Computed values

## antifluorite magnesium germanide, Ga-on-Mg substitution, sublattice concentration 1/32
r²SCAN+D3(BJ) results
remark: doubtful
net spin moment of the cell: 0.001 μB
largest spin moment on one atom: 0.000 μB

## barium bismuth oxyborate (#12), neutral interstitial O, 42-site supercell, all Δμ = 0 relative to the elemental phases
HSE06 hybrid DFT results
formation energy: 0.8 eV

## Au₄PtY₅ (#123)
MACE-MPA-0 (machine-learned potential) results
shear modulus (Hill average): 34.03 GPa
Young's modulus (Hill average): 90.26 GPa
elastic constant C11: 131.1 GPa
elastic constant C12: 62.23 GPa
elastic constant C13: 64.11 GPa
elastic constant C33: 135.7 GPa

## Mo₃WS₇Te (#6), neutral vacant S site (site 7 of 7), 24-site supercell, all Δμ = 0 relative to the elemental phases
SCAN+rVV10 results
remark: doubtful: it includes the strain energy of another functional's geometry
formation energy: 3.4 eV

## Zn₂CdSe₃ (#9)
Stillinger-Weber (force field) results
volume: 24 Å³ per atom

## NiBF5 (C2/c), Cl substituting for F (site 1 of 3), 1 in 20
r2SCAN meta-GGA results
remark: not the ground state
net spin moment of the cell: 8 μB
largest spin moment on one atom: 1.771 μB

## α-nickel molybdate (#12), Cr-on-Ni substitution (site 2 of 2), sublattice concentration 1/4
DFT (PBEsol) results
net spin moment of the cell: 8 μB
largest spin moment on one atom: 2.241 μB

## Al₂LaGe₂, (112̄0) surface slab, around 8 Å in thickness
DFT (PBEsol) results
theoretical band gap: 0.0 eV

## CoNiSi (Pnma), (001) surface, 14.0 Å film
HSE06 hybrid DFT results
density of states within about 0.2 eV of the Fermi level: 0.391 states/eV per atom

## double half-Heusler InNi₂Ti₂Sb
HSE06 hybrid DFT results
lattice constant a: 5.879 Å
lattice constant c: 11.78 Å
density: 7.337 g/cm³
mean distance to the nearest neighbour: 2.532 Å
mean distance from Ti to its 4 nearest neighbours: 2.548 Å

## NaLi2WO3F3 (R3)
HSE06+BSE results
binding energy of the lowest direct exciton: 3.123 eV
energy of the lowest bright exciton: 4.010 eV
refractive index at 589 nm with excitons: 1.764

## V₂MgCa₂O₈ (#166)
HSE06 hybrid DFT results
volume: 13 Å³ per atom

## Zn₂Au₄Ce (#139)
DFT (PBEsol) results
lattice constant a: 6.905 Å
lattice constant c: 5.277 Å
density: 13.97 g/cm³
mean distance to the nearest neighbour: 2.743 Å
mean distance from Zn to its 10 nearest neighbours: 2.783 Å
lab value: a = 6.996, c = 5.312 Å (single crystal, single-crystal X-ray diffraction)

## Bi₃O₅ (#2), As-on-Bi substitution (site 1 of 4), sublattice concentration 1/12
HSE06 hybrid DFT results
mean distance from the doped site to its 6 nearest neighbours: 1.849 Å
change in volume per atom: -6.368 %

## IrSr₂Ge (#38)
DFT (PBEsol) results
lowest optical phonon at the zone centre (negative if imaginary): 60.61 cm⁻¹

## GaAlSb2 (Pca21)
PET-OMat-S (machine-learned potential) results
elastic Debye temperature: 249.7 K